Simulation summary

When BeB2Se4 (No. 7) is calculated with HSE, the theoretical minimum direct energy gap is 3.15 eV.
When ThAgAsO (No. 129) is calculated with r²SCAN, the theoretical minimum direct energy gap is 0.46 eV.
We ran HSE on La2NiFeO6 (No. 12) and found that its theoretical minimum direct energy gap is 1.34 eV.
We ran HSE on copper iron sulfide (No. 122) and found that its theoretical minimum direct energy gap is 1.71 eV. As measured, CuFeS2 (I-42d) has a smallest direct gap of 0.76 eV (film, spectroscopic ellipsometry).
When lead scandium tantalate (No. 146) is calculated with HSE, the theoretical minimum direct energy gap is 4.06 eV.
When KCuZrSe3 (Cmcm) is calculated with HSE, the theoretical minimum direct energy gap is 1.02 eV, the calculated density is 4.84 g cm⁻³ and the energy relative to competing phases is -48 meV/atom. When it is measured, the band gap is 0.9 eV (powder, diffuse reflectance).
We ran HSE on Tl4CaBr6 (No. 12) and found that its theoretical minimum direct energy gap is 3.74 eV.
When Be4IBrF6 (No. 5) is calculated with HSE, the theoretical minimum direct energy gap is 5.93 eV.
We ran HSE on SmCrSe3 (No. 62) (remark: 4f levels left out) and found that its theoretical minimum direct energy gap is 0.68 eV.
When niobium pentoxide (No. 5) is calculated with HSE, the theoretical minimum direct energy gap is 3.73 eV. As measured, Nb2O5 (orthorhombic, Pbam) has a band gap of 3.5 eV.
We ran HSE on CaBiO2Br (No. 11) and found that its theoretical minimum direct energy gap is 4.92 eV, its calculated density is 5.66 g cm⁻³ and its energy relative to competing phases is -95 meV/atom.
When antimony oxybromide (No. 11) is calculated with HSE, the theoretical minimum direct energy gap is 2.89 eV.
We ran HSE on K2LiAlH3F3 (No. 166) and found that its theoretical minimum direct energy gap is 4.79 eV.
We ran HSE on Li2Mg2TeO6 (C2/m) and found that its theoretical minimum direct energy gap is 5.51 eV.
We ran HSE on zinc perrhenate (No. 164) and found that its theoretical minimum direct energy gap is 5.71 eV.
When germanium phosphide (No. 194) is calculated with HSE, the theoretical minimum direct energy gap is 1.86 eV. In the lab, GeP (C2/m) shows a band gap of 0.9 eV.
We ran HSE on CsRb2OBr (P4/mmm) and found that its theoretical minimum direct energy gap is 1.38 eV.
We ran HSE on Na3BN2 (No. 139) and found that its theoretical minimum direct energy gap is 2.48 eV.
When ThPI (No. 59) is calculated with HSE, the theoretical minimum direct energy gap is 1.59 eV.
We ran HSE on CdHTeF (No. 173) and found that its theoretical minimum direct energy gap is 2.12 eV.
We ran HSE on Rb2Br3ClF2 (No. 99) and found that its theoretical minimum direct energy gap is 3.05 eV.
When TaCO4 (No. 65) is calculated with r2SCAN+D4, the theoretical minimum direct energy gap is 3.79 eV.
We ran r²SCAN on Ba2ThPoO6 (R-3) and found that its theoretical minimum direct energy gap is 3.40 eV.
When Na3Sc(BO3)2 (No. 2) is calculated with r²SCAN, the theoretical minimum direct energy gap is 4.35 eV.